DFT results

crystal, space group, theory, computed energy band gap [eV], lab value
SiP, R-3m, r2SCAN+D3(BJ), 0.66, SiP (Cmc21): band gap 1.71 eV